Calculated properties

Crystal, Space group, Method, Remark, Result, experiment
Cu2NiSiO5, "C2/m, monoclinic", r2SCAN+U, with a line 90% as strong at 876 cm⁻¹, frequency of the most intense infrared-active mode 944 cm^-1, -
Mg4MnTe4Se, "I-4, tetragonal", r2SCAN+rVV10, with a line 95% as strong at 265 cm⁻¹, frequency of the most intense infrared-active mode 239 cm^-1, -
Ca2Cu(PO4)2, P-1, r2SCAN+U+rVV10, with a line 88% as strong at 1033 cm⁻¹, frequency of the most intense infrared-active mode 996 cm^-1, -
YVO4, "I4_1/amd, tetragonal", r2SCAN, -, frequency of the most intense infrared-active mode 793 cm^-1; integrated molar absorption coefficient of the strongest IR line 2795 km/mol per formula unit; volume-normalized sum of all IR mode intensities 72.95 km/mol per Å³; ratio of strongest-line to total infrared intensity (I_max/I_tot) 48 %; maximum zone-center phonon frequency without the nonanalytic correction 914 cm^-1, "highest zone-centre phonon = 891 cm⁻¹ (powder, FT-Raman)"
CuMnVO4, "Cmcm, orthorhombic", r2SCAN+U, with a line 93% as strong at 697 cm⁻¹, frequency of the most intense infrared-active mode 799 cm^-1, -
half-Heusler LaPdBi, -, r2SCAN, -, frequency of the most intense infrared-active mode 126 cm^-1; integrated molar absorption coefficient of the strongest IR line 197 km/mol per formula unit; volume-normalized sum of all IR mode intensities 2.39 km/mol per Å³; ratio of strongest-line to total infrared intensity (I_max/I_tot) 99 %; maximum zone-center phonon frequency without the nonanalytic correction 126 cm^-1, -
Cs4P2Se9, C2/c, r2SCAN, with a line 83% as strong at 338 cm⁻¹, frequency of the most intense infrared-active mode 466 cm^-1, -
trirutile Cr2TeO6, -, r2SCAN, with a line 83% as strong at 654 cm⁻¹, frequency of the most intense infrared-active mode 523 cm^-1, -
Ga2AlN3, "Cmc2_1, orthorhombic", r2SCAN, with a line 86% as strong at 588 cm⁻¹, frequency of the most intense infrared-active mode 559 cm^-1, -
CuCdVO4, Cmcm, r2SCAN+U, with a line 99% as strong at 714 cm⁻¹, frequency of the most intense infrared-active mode 801 cm^-1, -
Mn3WO6, R-3, r2SCAN, with a line 89% as strong at 164 cm⁻¹, frequency of the most intense infrared-active mode 548 cm^-1, -
PdGeF6, "R-3, rhombohedral", r2SCAN, -, frequency of the most intense infrared-active mode 578 cm^-1; integrated molar absorption coefficient of the strongest IR line 856 km/mol per formula unit; volume-normalized sum of all IR mode intensities 22.34 km/mol per Å³; ratio of strongest-line to total infrared intensity (I_max/I_tot) 38 %; maximum zone-center phonon frequency without the nonanalytic correction 639 cm^-1, -
α-GeSe, "Pnma, orthorhombic", r2SCAN+D4, -, frequency of the most intense infrared-active mode 166 cm^-1; integrated molar absorption coefficient of the strongest IR line 211 km/mol per formula unit; volume-normalized sum of all IR mode intensities 10.81 km/mol per Å³; ratio of strongest-line to total infrared intensity (I_max/I_tot) 41 %; maximum zone-center phonon frequency without the nonanalytic correction 238 cm^-1, "GeSe (gamma, hexagonal layered, P63mc): highest zone-centre phonon = 269 cm⁻¹ (Raman spectroscopy)"
Mg2P2Se6, "R-3, rhombohedral", r2SCAN+rVV10, -, frequency of the most intense infrared-active mode 215 cm^-1; integrated molar absorption coefficient of the strongest IR line 663 km/mol per formula unit; volume-normalized sum of all IR mode intensities 9.94 km/mol per Å³; ratio of strongest-line to total infrared intensity (I_max/I_tot) 56 %; maximum zone-center phonon frequency without the nonanalytic correction 495 cm^-1, -
GaSiO3, "P-31m, trigonal", r2SCAN, -, frequency of the most intense infrared-active mode 624 cm^-1; integrated molar absorption coefficient of the strongest IR line 2704 km/mol per formula unit; volume-normalized sum of all IR mode intensities 74.07 km/mol per Å³; ratio of strongest-line to total infrared intensity (I_max/I_tot) 64 %; maximum zone-center phonon frequency without the nonanalytic correction 828 cm^-1, -
CuCr2O4, I41/amd, r2SCAN+U, -, frequency of the most intense infrared-active mode 486 cm^-1; integrated molar absorption coefficient of the strongest IR line 1499 km/mol per formula unit; volume-normalized sum of all IR mode intensities 64.19 km/mol per Å³; ratio of strongest-line to total infrared intensity (I_max/I_tot) 33 %; maximum zone-center phonon frequency without the nonanalytic correction 646 cm^-1, -